Calculated properties

[DD-r²SCANH] molybdenum trioxide [P63, hexagonal]: computed band gap = 4.09 eV [experiment: MoO3 (orthorhombic alpha-MoO3, Pnma): band gap = 3.2 eV]
[r²SCAN-L] ordered PtIn0.5Ga0.5Si [P-4m2, tetragonal], superlattice period 1 + 1: computed band gap = 0.00 eV
[PBEsol+DMFT] alpha-MnSe [Fm-3m] (remark: not the ground state): computed band gap = 2.07 eV [experiment: band gap = 2.5 eV (NaCl type)]
[DFT (r2SCAN)] Zr4RhAg [Cmmm, orthorhombic]: computed band gap = 0.00 eV
[DFT (r2SCAN)] MnAsTe2 [R-3m, rhombohedral], superlattice period 4 + 4: computed band gap = 0.00 eV
[hybrid DFT (HSE06)] ordered Cs0.5K0.5AuCl4 [P-1, triclinic], superlattice period 2 + 2: computed band gap = 3.28 eV
[DFT-PBEsol] YNiPtB2C [Cmme, orthorhombic], superlattice period 1 + 1: computed band gap = 0.00 eV
[DFT-PBEsol] Ni3Pd3Sn2 [P21/m, monoclinic], superlattice period 2 + 2: computed band gap = 0.00 eV
[TM] beta-W-type Nb3In: computed band gap = 0.00 eV [experiment: band gap = 0 eV (a metal, no gap)]
[r²SCAN+SOC] Sc4Au2TlCd [P4/mmm, tetragonal], superlattice period 2 + 2: computed band gap = 0.00 eV
[DFT (LDA)] rock-salt zinc sulfide: computed band gap = 0.00 eV [experiment: ZnS (sphalerite, F-43m): band gap = 3.6 eV]
[DFT (LDA)] ordered Hf0.5Zr0.5B2 [P6/mmm, hexagonal], superlattice period 2 + 2: computed band gap = 0.00 eV
[rMS-RPBEl] ordered CaCuAs0.5Sb0.5 [Pmma, orthorhombic]: computed band gap = 0.00 eV
[hybrid DFT (HSE06)] Nb3TaTiMo2 [R-3m, rhombohedral], superlattice period 2 + 2: computed band gap = 0.00 eV
[hybrid DFT (HSE06)] RbTlF2 [Amm2, orthorhombic], superlattice period 3 + 3: computed band gap = 2.63 eV
[hybrid DFT (HSE06)] TaRu [P4/nmm]: computed band gap = 0.00 eV